Calculated properties

formula, space group, method, result, observed
beta′-gadolinium molybdate, -, HSE06, calculated smallest direct gap 5.11 eV, -
In4MgON4, "Pmn21, no. 31", HSE06, calculated smallest direct gap 0.79 eV; calculated band gap with SOC 0.79 eV, -
RbTa9C9, P4/mmm, r2SCAN, B_0 197 GPa, -
PdMgLa, "P-62m, no. 189", r2SCAN, shear modulus 21 GPa; E 56 GPa, -
GaZn4Rb3F12, "I4mm, no. 107", r2SCAN+rVV10, self-trapping energy for holes 2.21 eV; position of the hole polaron level relative to the valence band edge 4.12 eV, -
KPb5ScO12, Pnma, r2SCAN+rVV10, volumetric mass density 7.63 g/cm3; energy relative to competing phases 66 meV atom⁻¹; cohesive energy E_c 4.31 eV atom⁻¹, -
silver antimonate, "Pn-3, no. 201", r2SCAN, cell volume per atom 13.9 A^3/atom, "AgSbO3 (Fd-3m): volume = 13.44 Å³/atom (298 K, diffraction)"
Pt2Fe3La, "P6/mmm, no. 191", r2SCAN, formation energy per atom -0.41 eV atom⁻¹, -
Ca2BeZn3P4, C2/m, r2SCAN, total magnetic moment per atom 0.00 μB/atom, -
Sn3Y2Te6, "C2/m, no. 12", "the study of doping limits (r2SCAN+rVV10, against HSE06's band edges)", "Fermi-level limit for hole doping, measured upward from the top of the valence band -0.27 eV; E_CBM − E_pin for n-type doping 1.23 eV; lower of the n-type and p-type doping limits -0.27 eV", -
scandium(III) selenide, "Fddd, no. 70", HSE06, calculated smallest direct gap 1.47 eV; calculated band gap with SOC 1.30 eV, band gap = 2.13 eV
calcium stannate, "Pnma, no. 62", r2SCAN+rVV10, B_0 170 GPa, bulk modulus = 163 GPa